DFT results

crystal, symmetry, system, method, remark, result, expt.
O3-NaCoO2, R-3m, -, LDA (VWN), -, calculated E_gap 0.68 eV, -
Au3Sn2Cu2Al2, "P3m1, trigonal", -, SevenNet-0 (machine-learned potential), without LO-TO splitting, highest optical phonon frequency at Γ 253 cm-1, -
AuCu3-type LuGa3, -, uniaxial [111] strain of +4.5%, optB88-vdW, -, calculated E_gap 0.00 eV, "unstrained LuGa3 (Pm-3m): band gap = 0 eV (a metal, no gap)"
Ga3PAsSb, "Imm2, orthorhombic", -, GW (G0W0@PBEsol), -, calculated E_gap 1.13 eV, -
cubic lutetium dihydride, -, -, rSCAN, -, average DOS within approximately ±0.2 eV of the Fermi level 0.182 states/eV per atom; average band velocity magnitude at E_F 7.676 10⁵ m/s, -
Fe2InP, "P2_1, monoclinic", (100) in-plane biaxial strain of -0.8%, DFT (PBEsol), -, V/N 13.4 Å3/atom, -
TiSiO4 (titanium orthosilicate), "P2_1, monoclinic", in the SiGeO4 lattice, DFT (PBE), -, calculated lowest direct band-gap energy E_dir 4.248 eV, -
CuFeSe2 (copper iron selenide), "P3m1, trigonal", (0001) in-plane biaxial strain of -1.5%, DFT (PBE), -, calculated E_gap 0.00 eV, -
beta-quartz germanium oxide, "P6_222, hexagonal", -, SCAN, -, electron band mass 0.38 m_e, -
Mg3NiO4, Pm-3m, -, DFT-LDA, not the ground state, average DOS within approximately ±0.2 eV of the Fermi level 0.192 states/eV per atom; spin polarization ratio near the Fermi energy -0.95 %; isotropic shear modulus μ (Hill approximation) 131.5 GPa; VRH Young's modulus 320.7 GPa; second-order elastic constant C11 371.2 GPa; second-order elastic constant C12 99.84 GPa, -
TiPt7Si5Ge3, "Pm, monoclinic", -, DFT (PBEsol), -, V/N 15.4 Å3/atom, -
K2TaVO6, Amm2, -, DFT (PBEsol), doubtful, hole conductivity effective mass (directional harmonic mean) 1.641 m_e, -
MnCoAlSi, F-43m, +1.5% uniaxial strain along [111], optB88-vdW, -, V/N 11.3 Å3/atom, -
Ag3Sn4, Amm2, -, DFT (PBEsol), -, enthalpy of formation 0.03 eV atom⁻¹, -
Ti2CoCu, "Pm, monoclinic", -, PET-OMat-S (machine-learned potential), -, isotropic shear modulus μ (Hill approximation) 24.50 GPa; VRH Young's modulus 69.48 GPa; VRH Poisson's ratio 0.418; longitudinal wave speed c_L in a polycrystal 5.131 km s⁻¹; transverse elastic wave velocity in the polycrystal 1.928 km s⁻¹; Debye temperature (elastic) 271.9 K, -
Cd2MgS2Se, P3m1, -, PET-OMAD-S (machine-learned potential), -, enthalpy of formation -0.86 eV atom⁻¹, -
CoPtAl2, "P4/mmm, tetragonal", (001) in-plane biaxial strain of +1%, r2SCAN meta-GGA, -, magnetization M 0.21 μB per atom, -
InH2F, P4/mmm, -1.5% uniaxial strain along [001], LAK, -, average DOS within approximately ±0.2 eV of the Fermi level 0.043 states/eV per atom, -
Sr2BiNbO6, "P4/mmm, tetragonal", -, DFT (PBEsol), -, enthalpy of formation -2.31 eV atom⁻¹, -
C3Si5, "P3m1, trigonal", -, DFT (PBE), -, enthalpy of formation 0.51 eV atom⁻¹, -
CoBC, "P-6m2, hexagonal", at p = 1.5 GPa, WC, -, magnetization M 0.53 μB per atom, -
ScInN2, "R-3m, rhombohedral", uniaxial [0001] strain of -4.5%, revPBE, doubtful: it includes the strain energy of another functional's geometry, elastic strain energy 42.26 meV per atom, -
InGaSe2, "P-6m2, hexagonal", (0001) in-plane biaxial strain of +1.6%, GLLB-SC, -, electron band mass 0.12 m_e, -
stannite-type CZTSe, -, (100) in-plane biaxial strain of +1%, DFT (PBE), -, V/N 24.1 Å3/atom, unstrained Cu2ZnSnSe4 (I-42m): volume = 22.93 Å³/atom (diffraction)